Computed values

Calculations on rhombohedral potassium niobium oxide with WC yield a theoretical VBM–CBM gap of 2.14 eV.

Calculations on 3R-molybdenum(IV) sulfide [R3m, rhombohedral] (+2.25% shear, axes [0001] and [11-20]) with HSE06@PBE yield a theoretical VBM–CBM gap of 1.24 eV.

Calculations on elemental selenium [P3121, trigonal] (-0.8% biaxial strain parallel to (0001)) with PBE+D3 yield a theoretical VBM–CBM gap of 0.48 eV. As measured, unstrained Se (hexagonal, P3121) has a band gap of 1.75 eV (approximate value, optical).

With r2SCAN meta-GGA, we obtain for Al3Zr10Sb3 [P-62m, hexagonal] a theoretical VBM–CBM gap of 0.00 eV.

Calculations on GaLiAsCl [I212121, orthorhombic] with RPBE yield a theoretical VBM–CBM gap of 1.31 eV.

Calculations on ordered BaZr0.5Ti0.5O3 [P4/mmm, tetragonal] (-4.5% biaxial strain parallel to (001)) with PBE0 yield a theoretical VBM–CBM gap of 4.02 eV. Experiment gives unstrained BaZr0.5Ti0.5O3 (alloy, Pm-3m) a band gap of 3.3 eV (diffuse reflectance).

With HSE06 hybrid DFT, we obtain for CdHg2SeTe2 [I-4m2, tetragonal] a theoretical VBM–CBM gap of 0.21 eV.

Calculations on LaYS3 [P3m1] with GW (G0W0@PBE) yield a theoretical VBM–CBM gap of 3.08 eV. In experiments on LaYS3 (P21/m), the band gap is 2.0 eV (at an unstated temperature).

Calculations on SbS2 [C2/c, monoclinic] with mBJ yield a theoretical VBM–CBM gap of 0.66 eV.

Calculations on AlIn2YO6 [R3, rhombohedral] (uniaxially strained by +1.6% along [0001]) with HSE06@PBE yield a theoretical VBM–CBM gap of 3.87 eV.

Calculations on SnHfS4 [P-3m1, trigonal] with r2SCAN meta-GGA yield a theoretical VBM–CBM gap of 1.21 eV.

Calculations on Ge2BiSb3Te8 [Cm, monoclinic] (uniaxially strained by -1.5% along [010]) with GGA-PBEsol yield a theoretical VBM–CBM gap of 0.00 eV.

With GW (G0W0@LDA), we obtain for lithium metatantalate [Pm-3m, cubic] a theoretical VBM–CBM gap of 3.85 eV. Measurements on LiTaO3 (R3c) find a band gap of 4.53 eV (powder, diffuse reflectance).

Calculations on a 2D sheet of ordered GeTe0.5SSe0.5 with HSE06 hybrid DFT yield a theoretical VBM–CBM gap of 0.00 eV.

With GW (G0W0@PBE), we obtain for GaAl2P3 [Cc, monoclinic] (-1.5% biaxial strain parallel to (001)) a theoretical VBM–CBM gap of 2.11 eV.

Calculations on ordered Cd0.25Hg0.5Zn0.25Te [Pmm2, orthorhombic] (uniaxially strained by +1.2% along [001]) with rev-vdW-DF2 yield a theoretical VBM–CBM gap of 0.00 eV.